formula & space group & case & functional & remark & result & experimental value \\
\hline
trigonal CuI & P3m1 & nanosheet, 4L & PBEsol+D3(BJ) & - & hole mass (harmonic mean over directions) 0.488 m_e & - \\
monoclinic SnGeSiN4 & P2_1/m & - & PBE & - & hole mass (harmonic mean over directions) 1.493 m_e & - \\
monoclinic BaPb3S4O12 & Pm & - & PBEsol & - & hole mass (harmonic mean over directions) 5.464 m_e; energy of mixing from PbSO3 and BaSO3 in the Pnma structure 2.686 meV/atom & - \\
monoclinic ordered Mg0.4Cd0.4Hg0.2Te & C2 & - & vdW-DF-cx & - & hole mass (harmonic mean over directions) 0.242 m_e & - \\
cubic ordered AlAs0.75P0.25 & P-43m & - & r2SCAN+D3(BJ) & - & hole mass (harmonic mean over directions) 0.288 m_e & - \\
orthorhombic ordered Ba0.5Sr0.5F2 & Pmn2_1 & - & PBE & doubtful & hole mass (harmonic mean over directions) 3.414 m_e & - \\
orthorhombic Cs2TeBr3Cl3 & Fmm2 & - & r²SCAN & - & hole mass (harmonic mean over directions) 1.462 m_e & - \\
monoclinic SeS2 & C2 & - & r2SCAN+D3(BJ) & - & hole mass (harmonic mean over directions) 0.455 m_e & - \\
SnGeSi2O8 & P1 & - & mBJ & doubtful & hole mass (harmonic mean over directions) 4.956 m_e & - \\
tetragonal Ti2CO2 & I-4m2 & nanosheet, 2L & GLLB-SC & - & hole mass (harmonic mean over directions) 2.091 m_e & - \\
monoclinic ScBiSb2Te6 & Pm & nanosheet, 1 layer thick & PBE+D3(BJ) & - & hole mass (harmonic mean over directions) 0.921 m_e & - \\
monoclinic ordered W0.5Mo0.5O2 & Cm & - & PBE & - & hole mass (harmonic mean over directions) 0.491 m_e & - \\
triclinic ordered ZnGe0.5Sn0.25Si0.25N2 & P1 & - & PBEsol & - & hole mass (harmonic mean over directions) 0.499 m_e & - \\
rhombohedral ordered TiPtGe0.5Si0.5 & R3m & - & PW91 & - & hole mass (harmonic mean over directions) 0.697 m_e & - \\
TaAsO5 & P4/nmm & - & PBE & doubtful & hole mass (harmonic mean over directions) 2.931 m_e & - \\
monoclinic HfSnGe2Si4O16 & C2 & - & LDA & - & hole mass (harmonic mean over directions) 3.323 m_e & - \\
Y4CaCdSe8 & F-43m & - & r²SCAN & - & hole mass (harmonic mean over directions) 0.575 m_e; energy of mixing from Y2CaSe4 and Y2CdSe4 in the Fd-3m structure 2.564 meV/atom & - \\
ZrSSe & P3m1 & sheet, 1 layer & GLLB-SC & - & hole mass (harmonic mean over directions) 0.256 m_e & - \\
CaZnCr4S8 & F-43m & - & PBE & - & hole mass (harmonic mean over directions) 2.854 m_e; largest spin moment on one atom 2.932 μB; energy of mixing from ZnCr2S4 and CaCr2S4 in the Fd-3m structure 17.74 meV/atom & - \\
hexagonal GaS & - & nanosheet, 3L & LDA & - & hole mass (harmonic mean over directions) 5.523 m_e & - \\
3R-WS2 & - & - & GLLB-SC & - & hole mass (harmonic mean over directions) 0.687 m_e & WS2 (single-layer 2H, P63/mmc): hole mass = 0.45 m_e (monolayer, doped, 85 K, ARPES) \\
hexagonal ordered In0.5Ga0.5Se & P6_3mc & - & PBE+D3(BJ) & - & hole mass (harmonic mean over directions) 0.141 m_e; shear modulus (Hill average) 16.15 GPa; Young's modulus (Hill average) 40.68 GPa; elastic constant C11 74.15 GPa; elastic constant C12 21.65 GPa & - \\
monoclinic BiSb5Te9 & Cm & - & PBE+D3(BJ) & doubtful: the gap is so narrow that the bands may be inverted & hole mass (harmonic mean over directions) 0.084 m_e & - \\
monoclinic Hf2ZrSnTi4O16 & C2 & - & PBE & - & hole mass (harmonic mean over directions) 2.315 m_e; highest zone-centre vibration of the computed cell 753.0 cm⁻¹ & - \\
monoclinic ordered MoS1.5Se0.5 & C2/m & nanosheet, 2L & PBE+D3(BJ) & - & hole mass (harmonic mean over directions) 0.904 m_e & - \\
triclinic ordered SnSe1.25S0.75 & P1 & - & r²SCAN & - & hole mass (harmonic mean over directions) 0.605 m_e; energy of mixing from SnS2 and SnSe2 in the I-42d structure 2.340 meV/atom & - \\
orthorhombic ordered In0.625Ga0.125Al0.25P & Amm2 & - & PBE & - & hole mass (harmonic mean over directions) 0.191 m_e; energy of mixing from Ga3AlP4 and In3AlP4 in the Pmm2 structure 8.341 meV/atom & - \\
cubic perovskite CsPbI3 & - & - & PBE+D3(BJ) & - & hole mass (harmonic mean over directions) 0.130 m_e & - \\
rhombohedral La2FeAlO6 & R-3 & - & r²SCAN & not the ground state; doubtful & hole mass (harmonic mean over directions) 2.280 m_e & - \\
AlGaAs2 & Cm & - & PBEsol & - & hole mass (harmonic mean over directions) 0.142 m_e & - \\
trigonal MgZn2S2Se & P3m1 & - & PBEsol+D3(BJ) & - & hole mass (harmonic mean over directions) 0.338 m_e & - \\
orthorhombic MgGe2O5 & Cmcm & - & PBE & doubtful & hole mass (harmonic mean over directions) 2.266 m_e & - \\